First-principles data

We ran PBE0@PBE on CsHgSbSe3 in Cmc21, no. 36 (+2% biaxial strain in the (100) plane) and found that its computed min. direct gap is 2.442 eV. Experimentally, unstrained CsHgSbSe3 (Cmcm) has a band gap of 1.6 eV (powder, diffuse reflectance). We ran r²SCAN on PbGeCO in P3m1, no. 156 (remark: doubtful) and found that its DOS near EF (about ±0.2 eV) is 0.149 states/eV per atom. When GeSi5N8 in R-3m (at 6 GPa) is calculated with GGA-PBEsol, the relative change in volume ΔV/V0 is -1.911 %. We ran DFT-LDA on SnGeBi4S8 in C2/m (remark: doubtful: the gap is so narrow that the bands may be inverted) and found that its electron effective mass m* is 0.16 mₑ. We ran PBE+U on Ba2FeSn2O7 in P-421m, no. 113 and found that its highest spin magnetic moment among all atomic sites is 3.710 μ_B. We ran GGA-PBEsol on Pd2PSb2Cl in P21 and found that its DOS near EF (about ±0.4 eV) is 0.293 states/eV per atom. When Ba2NiGe2O7 in P21212, no. 18 is calculated with PBE+U, the formation energy per atom is -2.47 eV per atom. We ran r2SCAN+D3(BJ)-ATM on GaBNP in P3m1, no. 156 and found that its formation energy per atom is -0.53 eV per atom. When MgV2C4O12 in C2, no. 5 is calculated with PBE+U, the a is 8.789 Å, the b-axis lattice constant is 8.623 Å, the unit-cell parameter c is 5.874 Å and the lattice parameter β (conventional cell) is 109.7 °. We ran PBE+U on LiAgNiF4 in P4122 and found that its highest spin magnetic moment among all atomic sites is 1.830 μ_B. When MgSiO3 in R3c, no. 161 is calculated with r²SCAN, the electron effective mass m* is 0.44 mₑ. When CdMg3S3Se in P3m1 is calculated with GGA-PBEsol, the volume is 23.9 Å³/atom. When AuCu3-type ScIn3 in Pm-3m, no. 221 is calculated with GGA-PBEsol, the polycrystalline longitudinal elastic wave velocity vl is 3.725 km s⁻¹, the isotropic aggregate VS is 1.921 km s⁻¹ and the θD from the mean sound velocity is 228.2 K. We ran GGA-PBEsol on WCu in P4/nmm, no. 129 (on the lattice of TiCu) and found that its computed electronic band gap is 0.00 eV. When cubic SrSnO3 is calculated with PBE+D3(BJ) (remark: doubtful: it includes the strain energy of another functional's geometry), the ΔE relative to Pnma is 52.95 meV atom⁻¹. When FeNiBi2 in Cmmm, no. 65 (+2.4% uniaxial strain along [100]) is calculated with GGA-PBEsol, the DOS near EF (about ±0.4 eV) is 0.867 states/eV per atom, the spin polarization around the Fermi energy is -32.60 %, the highest spin magnetic moment among all atomic sites is 2.397 μ_B, the E_strain is 3.040 meV atom⁻¹ and the uniaxial stress (tension positive) is 2.057 GPa. When CaF2 in Fm-3m (+0.5% uniaxial strain along [001]) is calculated with GGA-PBE (remark: without LO-TO splitting), the highest optical phonon frequency at Γ is 308 cm-1. When unstrained CaF2 (fluorite, Fm-3m) is measured, the highest zone-centre phonon is 320 cm⁻¹ (Raman spectroscopy). When Si7Ge4Sn3 in Cm, no. 8 is calculated with GGA-PBE, the computed electronic band gap is 0.26 eV. When ScZnTlC2 in P-4m2 is calculated with rev-vdW-DF2, the volume is 16.9 Å³/atom. When ZnCr2O4 in I41/amd, no. 141 is calculated with GGA-PBEsol, the volume is 10.1 Å³/atom. In experiments on ZnCr2O4 (Fd-3m), the volume is 10.32 Å³/atom (298 K, diffraction). When CaCrSiO5 in C2/c, no. 15 is calculated with PBE+U, the a is 6.605 Å, the b-axis lattice constant is 8.738 Å, the unit-cell parameter c is 6.992 Å and the lattice parameter β (conventional cell) is 114.4 °. When PtPd2CoSi4 in Pm, no. 6 is calculated with DFT-LDA, the formation energy per atom is -0.66 eV per atom. We ran GFN1-xTB (tight binding) on TaWMo2S8 in Pmm2, no. 25 (+1.6% uniaxial strain along [001]) and found that its computed electronic band gap is 0.00 eV. When TaPbSe2 in P-6m2 (-3% uniaxial strain along [11-20], other dimensions held) is calculated with GGA-PBE, the computed electronic band gap is 0.00 eV. As measured, unstrained TaPbSe2 (P-6m2) has a band gap of 0 eV (a metal, no gap). We ran GGA-PBE on In3PSb2 in I4/mmm, no. 139 (+0.8% uniaxial strain along [001]) and found that its computed electronic band gap is 0.00 eV. When Co2Ni3Si10 in Immm, no. 71 (+2% biaxial strain in the (001) plane) is calculated with GGA-PBEsol, the DOS near EF (about ±0.4 eV) is 0.197 states/eV per atom, the E_strain is 10.02 meV atom⁻¹ and the average in-plane stress (σxx + σyy)/2 (tensile > 0) is 6.059 GPa. When HfZr3O8 in Pmm2, no. 25 (+1% biaxial strain in the (100) plane) is calculated with GGA-PBEsol, the volume is 11.2 Å³/atom. When WSeS in P-6m2, no. 187 is calculated with SevenNet-l3i5 (machine-learned potential) (remark: doubtful: it includes the strain energy of another functional's geometry), the formation energy per atom is -0.66 eV per atom. We ran GGA-PBE on PbGe2Te3 in P-3m1, no. 164 (+1% biaxial strain in the (0001) plane) and found that its a is 4.397 Å, its unit-cell parameter c is 10.74 Å, its D_calc is 6.789 g/cm3, its mean NN distance is 3.069 Å, its shortest Ge nearest-neighbour distance is 3.029 Å and its maximum distance from Ge to its first-shell neighbors is 3.039 Å. We ran GGA-PBE on In4AsSb2P in Pm, no. 6 and found that its computed electronic band gap is 0.00 eV. We ran HSE06@PBE on beta-CsCl (+0.5% uniaxial strain along [111]) and found that its computed min. direct gap is 6.346 eV. Experimentally, unstrained CsCl (CsCl type, Pm-3m) has a band gap of 8.3 eV (mostly low-temperature values). We ran PET-OMAD-S (machine-learned potential) on ferroelectric orthorhombic ZrO2 (-1.2% uniaxial strain along [001]) and found that its E_strain is 1.366 meV atom⁻¹ and its uniaxial stress (tension positive) is -3.307 GPa.